Benchmark for VPt3 (Pm-3m)

Net moment. Calculations give 0.311 μB/atom with DFT (PBE), 0.377 μB/atom with SCAN, 0.345 μB/atom with r2SCAN meta-GGA, 0.343 μB/atom with r2SCAN+SOC, 0.335 μB/atom with BLYP, 0.313 μB/atom with DFT (PBEsol), 0.379 μB/atom with HSE06 hybrid DFT, 0.329 μB/atom with rSCAN, 0.372 μB/atom with SCAN+rVV10, 0.309 μB/atom with DFT-LDA, 0.314 μB/atom with BEEF-vdW, 0.32 μB/atom with optB86b-vdW+SOC, 0.328 μB/atom with r2SCAN+rVV10 and 0.316 μB/atom with PBEsol+SOC. Measurements give 0.0253 μB (saturation moment per atom, Cu3Au type, atomically ordered) and 0.025 μB (saturation moment per atom, 4.2 K, high-field magnetization to 150 kOe).

Volume. Calculations give 14.82 Å³/atom with r2SCAN meta-GGA, 14.57 Å³/atom with vdW-DF-C09, 15.02 Å³/atom with PET-OMat-S (machine-learned potential), 15 Å³/atom with CHGNet 0.3.0 (machine-learned potential), 14.19 Å³/atom with DFT-LDA, 14.47 Å³/atom with DFT (PBEsol), 15.1 Å³/atom with SevenNet-0 (machine-learned potential), 14.37 Å³/atom with AM05, 15.42 Å³/atom with LAK, 14.86 Å³/atom with HSE06 hybrid DFT, 14.43 Å³/atom with MEAM (force field), 15.11 Å³/atom with optB88-vdW, 15.11 Å³/atom with MACE-MPA-0 (machine-learned potential) and 15.04 Å³/atom with DFT (PBE). In the lab it is 14.49 Å³/atom (diffraction) and 14.59 Å³/atom (diffraction).

Lattice constant a. Calculations give 3.868 Å with DFT (PBEsol), 3.917 Å with DFT (PBE) and 3.898 Å with r2SCAN meta-GGA. Measurements give 3.879 Å (diffraction).